Calculated properties

r2SCAN meta-GGA predicts that Ni₂Si₂U (I4/mmm) has an optical dielectric constant (real part, 633 nm) of -1.4 and an imaginary part of the dielectric function at 633 nm of 16. r2SCAN meta-GGA gives L12 Mg3In (Pm-3m) an elastic constant C11 of 76.3 GPa, an elastic constant C12 of 28.8 GPa and an elastic constant C44 of 23.7 GPa. r2SCAN meta-GGA gives Ga₁₁In₃ (Immm) a CIELAB lightness L* of 95, a CIELAB a* of 0.00, a CIELAB b* of 0.00 and a C* value in CIELAB color space of 0.00. r2SCAN meta-GGA gives Au₂InLa₅ (I4/mcm) a theoretical band-gap energy (incl. SOC) of 0.00 eV. r²SCAN+U+rVV10 predicts that Cl₅CsFeTl₂ (I4/mcm) has a volume per atom of 29.2 Å³/atom. r2SCAN meta-GGA gives Nb5GaSn2 (I4/mcm) a volume-normalised absorption cross-section of a small spherical particle in water over 400–700 nm of 13 μm²/μm³ and a volume-normalised absorption cross-section of a small spherical particle in water over 700–1350 nm of 4.7 μm²/μm³. r2SCAN meta-GGA predicts that Cu₃O₄P (P4̄3m) has a CIELAB lightness L* of 45, a CIELAB a* of -1, a CIELAB b* of 0.00 and a C* value in CIELAB color space of 1. r²SCAN+rVV10 gives C₅H₅BBrF₄N (C2/c) a ΔE(VB1–VB2) of 0.13 eV. r2SCAN meta-GGA predicts that Sc4CoCu2Al (R-3m) has a net magnetic moment μ of 0.00 μB/atom. r²SCAN+rVV10 gives Na3La2SmS6 (C2/m) a mean Bader charge on sodium atoms of 0.87 e, a mean Bader charge on lanthanum atoms of 1.91 e, a mean Bader charge on samarium atoms of 1.95 e and a mean Bader charge on sulfur atoms of -1.39 e. r2SCAN meta-GGA predicts that CeClH₂S₂ (P2₁/m) has a mean Bader basin volume V_Bader of Ce of 19.6 Å^3, a mean Bader basin volume V_Bader of H of 7.6 Å^3, a mean Bader basin volume V_Bader of S of 25.3 Å^3 and a mean Bader basin volume V_Bader of Cl of 28.4 Å^3. r2SCAN meta-GGA gives FeIrLaSi₂ (I4̄m2) a dNN(Fe–Si) of 2.37 Å, a dNN(Ir–Si) of 2.37 Å and a dNN(La–Si) of 3.21 Å. r2SCAN meta-GGA gives MgZn₂Zr₃ (P4/mmm) a theoretical bandgap of 0.00 eV. r²SCAN+U+rVV10 gives Ag₂Cl₆V (P2₁/c) an E above hull of 22 meV atom⁻¹ and a mass density of 4.13 g/cm3. r2SCAN meta-GGA gives BeP (C2/m) a formation energy from the elements of -0.29 eV atom⁻¹. r²SCAN+rVV10 gives C₁₂H₂₂N₄O₁₀ (P1̄) a volume per atom of 8.4 Å³/atom. When it is measured, the volume is 8.86 Å³/atom (200 K, diffraction).